[MACE-MPA-0 (machine-learned potential)] H₂HgSnO₄ in #26 (remark: without LO-TO splitting): maximum zone-center phonon frequency (no LO-TO splitting) = 2867 cm⁻¹
[PET-OMat-S+D3(BJ) (machine-learned potential)] CdHgZnSe₃ in #156 (remark: without LO-TO splitting): maximum zone-center phonon frequency (no LO-TO splitting) = 222 cm⁻¹
[MACE-MPA-0 (machine-learned potential)] TiNiGeSi in #6 (remark: without LO-TO splitting): maximum zone-center phonon frequency (no LO-TO splitting) = 312 cm⁻¹
[PBE] InAlP₂ in #156 (remark: without LO-TO splitting): maximum zone-center phonon frequency (no LO-TO splitting) = 401 cm⁻¹
[SevenNet-0 (machine-learned potential)] Hf₃Mo₃C₂N₄ in #164 (remark: without LO-TO splitting): maximum zone-center phonon frequency (no LO-TO splitting) = 588 cm⁻¹
[PET-OMat-S (machine-learned potential)] trigonal Se in P3221 (remark: without LO-TO splitting): maximum zone-center phonon frequency (no LO-TO splitting) = 226 cm⁻¹; vs expt.: highest zone-centre phonon 236 cm⁻¹ (chain-structured selenium, powder, Raman spectroscopy)
[MACE-MPA-0 (machine-learned potential)] NaBiSe₂ in #160 (remark: without LO-TO splitting): maximum zone-center phonon frequency (no LO-TO splitting) = 213 cm⁻¹
[PET-OMat-S (machine-learned potential)] CoCu in #59 (remark: without LO-TO splitting): maximum zone-center phonon frequency (no LO-TO splitting) = 266 cm⁻¹